Calculated properties

Ge3Br2I4 (space group No. 164)
functional: rSCAN
remark: doubtful: it includes the strain energy of another functional's geometry
ΔEf: -0.53 eV/atom

bct Sn (space group I4/mmm)
functional: r2SCAN
DOS near EF (about ±0.2 eV): 0.518 states/eV per atom
mean Fermi speed: 16.01 10⁵ m/s

InGa3Al2N6 (space group No. 156), +1.2% biaxial strain in the (0001) plane
functional: PET-MAD-S 1.6 (machine-learned potential)
strain energy per atom: 4.023 meV per atom
average in-plane stress (σxx + σyy)/2 (tensile > 0): 4.515 GPa

ZnScAlO4 (space group No. 74)
functional: LDA
CBM effective mass: 0.36 m_e

Zr2S3Se (space group No. 156)
functional: PET-OMat-S+D3(BJ) (machine-learned potential)
bulk elastic modulus: 40 GPa

Li3InAs2Mo2O14 (space group No. 2)
functional: r2SCAN
remark: doubtful
hole effective mass mh* harmonically averaged over directions: 3.233 m_e

RuPtNi2Si4 (space group Pm)
functional: BLYP
remark: doubtful: it relaxed to a cell whose proportions differ from the given one's by over 8%
ΔEf: -0.37 eV/atom

CaMnBi2 (space group No. 129)
functional: HSE03
largest on-site spin moment: 4.251 μB
experiment: ordered moment 3.73 μB (for Mn, 10 K, neutron powder diffraction)

Ga4Te3S (space group Cmmm)
functional: PET-OMAD-S (machine-learned potential)
atomic volume: 25.0 A^3/atom

PbCoBO4 (space group No. 62)
functional: PBE+U
cell length a: 6.961 Å
b-axis length: 5.849 Å
lattice parameter c: 7.993 Å

NdCoSeO6 (space group No. 163)
functional: PBE+U
cell length a: 4.939 Å
lattice parameter c: 10.25 Å

Hf3SnSe8 (space group No. 164), +1.6% biaxial strain in the (0001) plane, other dimensions held
functional: PBE+D3(BJ)
calculated bandgap: 0.00 eV

S (space group No. 152)
functional: PBEsol
hole effective mass mh* harmonically averaged over directions: 0.863 m_e

Cu2Co3Ni3 (space group P-4m2)
functional: PET-OMat-S (machine-learned potential)
ΔEf: 0.10 eV/atom

K6ZnS4 (space group P63mc), +1.5% uniaxial strain along [11-20]
functional: PBEsol
strain energy per atom: 0.609 meV per atom
longitudinal stress in uniaxial tension (+) or compression (−): 0.497 GPa

cubic BaZrO3 (space group Pm-3m), +1% biaxial strain in the (110) plane
functional: MACE-MPA-0+D3(BJ) (machine-learned potential)
strain energy per atom: 2.737 meV per atom
average in-plane stress (σxx + σyy)/2 (tensile > 0): 2.842 GPa

ZrCrMnOs (space group No. 119)
functional: PBE
atomic volume: 14.7 A^3/atom

Sr2HfTiO6 (space group No. 123), at 4 GPa
functional: PBEsol
CBM effective mass: 0.59 m_e

Ga4Sb3P (space group No. 215)
functional: revPBE
remark: doubtful: so small a gap may close between the k-points
calculated bandgap: 0.04 eV

Zr5CN4 (space group No. 12), +1% biaxial strain in the (100) plane
functional: r2SCAN
distance from C to its farthest first-shell neighbor: 2.307 Å
εzz (z normal to the (100) plane): -0.624 %

Rb4NiSi2O7 (space group No. 2)
functional: r2SCAN
largest on-site spin moment: 1.610 μB

alpha-GeS
functional: rev-vdW-DF2
atomic volume: 21.0 A^3/atom
experiment: volume 20.48 Å³/atom (diffraction)

Sn2Si3Ge5 (space group No. 119), -2.4% biaxial strain in the (001) plane
functional: vdW-DF
remark: doubtful
strain energy per atom: 10.27 meV per atom

CrFeRh2 (space group Pmmm)
functional: PBEsol
remark: doubtful
net spin moment: 0.53 Bohr magnetons per atom

ZnCd3O4 (space group No. 215), +0.5% biaxial strain in the (111) plane
functional: PBE
cell length a: 5.018 Å
mass density: 6.133 g/cm3
mean NN distance: 2.096 Å
minimum first-shell coordination distance d_min of Zn: 2.015 Å
distance from Zn to its farthest first-shell neighbor: 2.017 Å
εzz (z normal to the (111) plane): -0.522 %

BaSbPO2 (space group No. 123)
functional: MACE-MPA-0 (machine-learned potential)
G_VRH: 35.24 GPa
E_VRH: 90.31 GPa
elastic modulus C11: 149.9 GPa
elastic modulus C12: 67.93 GPa
elastic modulus C13: 24.28 GPa
elastic modulus C33: 108.6 GPa

CrNbVN3 (space group No. 190)
functional: PET-OMat-S (machine-learned potential)
atomic volume: 10.1 A^3/atom

MgZnO2 (space group No. 166), -1.2% uniaxial strain along [0001]
functional: LDA
CBM effective mass: 0.26 m_e

Ba3SnO4, two-dimensional structure
functional: PBE
remark: doubtful
electron affinity: 2.94 eV

La2SO6 (space group No. 15), +1.6% biaxial strain in the (010) plane
functional: CHGNet 0.3.0 (machine-learned potential)
atomic volume: 14.1 A^3/atom

Ba2ZrTiO6 (space group No. 225)
functional: LDA
calculated smallest direct gap: 2.271 eV

SnSiS4 (space group No. 156)
functional: r²SCAN+D3(BJ)
mass density: 3.710 g/cm3
mean NN distance: 2.442 Å
cell length a: 3.465 Å
lattice parameter c: 11.84 Å
⟨dNN⟩ (Si site, 6-fold coordination): 2.367 Å